Computed values

| Crystal | Space group | Case | Method | Remark | Result | experiment |
|---|---|---|---|---|---|---|
| rhombohedral AlAs2B | R3m | - | DFT (PBE) | - | unit cell dimension a 3.720 Å; lattice constant c 18.73 Å; density 4.162 g/cm3; average nearest-neighbour interatomic distance 2.200 Å; min. internuclear distance 2.090 Å | - |
| tetragonal AlPt (110) | P4/mmm | 13.7 Å thick film | WC | - | DOS within ~0.2 eV of EF 0.332 states/eV per atom | - |
| orthorhombic AlGaP3Tl (010) | Imm2 | 4.0 Å thick film | r2SCAN+D3(BJ) | - | calculated band-gap energy 1.63 eV | - |
| monoclinic NbO8TaY2 | C2 | oxygen-site nitrogen (N_O) (site 2 of 4), 6.25% N-doped | DFT (PBE) | - | total spin moment ms of the cell 1 μB; max. atomic spin moment ms 0.518 μB | - |
| trigonal MoN2Ta | P-3m1 | molybdenum-site vanadium (site 1 of 2), substituted fraction x = 1/8 | PET-OMat-S (machine-learned potential) | - | substitution energy -1.04 eV | - |
| CuZn2GaS4 | I-42m | Sn substituting for Ga, 1 in 4 | DFT (PBEsol) | - | unit cell dimension a 5.357 Å; lattice constant c 10.72 Å; doped-site bond distance d_avg, averaged over the 4 nearest neighbours 2.555 Å; volume change per atom 2.540 % | - |
| tetragonal BaGa2 | P4/nmm | gallium-site cadmium (Cd_Ga) (site 2 of 2), substituted fraction x = 1/16 | DFT (PBEsol) | - | DOS within ~0.4 eV of EF 0.357 states/eV per atom | - |
| tetragonal Ag2AlSbSr (100) | I4mm | 8.9 Å thick film | DFT-LDA | - | average nearest-neighbour interatomic distance 2.687 Å; slab thickness between the outermost nuclei 7.061 Å; min. internuclear distance 2.497 Å | - |
| H4MnO2Cl2 | C2/m | Br substituting for Cl, 1 in 8 | HSE06 hybrid DFT | not the ground state | calculated widest band gap in the vicinity of the Fermi level 4.965 eV; calculated energy of the lowest unoccupied state relative to the highest occupied state 4.965 eV; total spin moment ms of the cell 20 μB; max. atomic spin moment ms 4.594 μB | - |
| TiSnTaS6 | R3 | sheet, 2 layers | rev-vdW-DF2 | doubtful | WF 5.89 eV | - |
| trigonal ordered Sn1.5Ge0.5C (11-20) | P3m1 | 3.8 Å thick film | DFT (PBEsol) | - | average nearest-neighbour interatomic distance 2.166 Å; slab thickness between the outermost nuclei 3.391 Å; min. internuclear distance 2.061 Å | - |
| triclinic Ge4Si7Sn | P1 | neutral tin-on-silicon antisite defect (Sn_Si) (site 1 of 7), 24-atom cell, chemical potentials of the pure elements | DFT (PBE) | - | E_form 0.49 eV | - |
| trigonal N3VZr2 | P-3m1 | - | PET-OMAD-S (machine-learned potential) | - | volume 10.6 Å3/atom | - |
| tetragonal Ga2InN3 | I-4m2 | neutral missing indium atom (v_In), 30-atom host supercell | DFT (PBEsol) | - | average outward displacement of the defect's nearest neighbors 0.084 Å; largest displacement magnitude among host-lattice atoms 0.109 Å | - |
| NaCl-type strontium sulfide (001) | - | 17.9 Å thick film | r2SCAN meta-GGA | - | IP 4.75 eV | - |
| L10 FeNi | P4/mmm | (110) surface, 7.0 Å film | EAM (force field) | - | surface formation energy 1.90 J m-2 | - |
| hexagonal Fe3Ge (0001) | P6_3/mmc | 4.0 Å thick film | DFT-LDA | - | net magnetization 1.33 μ_B/atom | - |
| trigonal Bi2Ga2InSb | P3m1 | neutral missing bismuth atom (v_Bi) (next to 3 Ga and 1 In), 24-atom host supercell | r2SCAN meta-GGA | - | average outward displacement of the defect's nearest neighbors -0.202 Å; largest displacement magnitude among host-lattice atoms 0.979 Å | - |
| orthorhombic AgLi2Sb (100) | Cmcm | 8.1 Å thick film | PET-OMat-S (machine-learned potential) | - | surface formation energy 0.36 J m-2 | - |
| GdRu2Si2 | I4/mmm | - | DFT (PBE) | - | unit cell dimension a 4.188 Å; lattice constant c 9.658 Å | a = 4.165, c = 9.613 Å (tetragonal ThCr2Si2-type, 300 K, neutron powder diffraction) |
| SnGeSiN4 | P21/m | (010) surface, 7.8 Å film | HSE06@PBE | - | calculated minimum vertical band gap 1.257 eV | - |
| α-Ga4GeO8 | - | gallium-site lead (Pb_Ga) (6-fold site), 25% Pb-doped | DFT (PBEsol) | - | calculated widest band gap in the vicinity of the Fermi level 1.583 eV; calculated energy of the lowest unoccupied state relative to the highest occupied state 0.000 eV | - |
| Pd16SbPI2 | I-4 | - | DFT (PBE) | - | volume 17.2 Å3/atom | - |
| alpha-titanium | - | neutral boron interstitial (B_i), 36-atom host supercell | DFT (PBE) | - | largest displacement magnitude among host-lattice atoms 0.124 Å | - |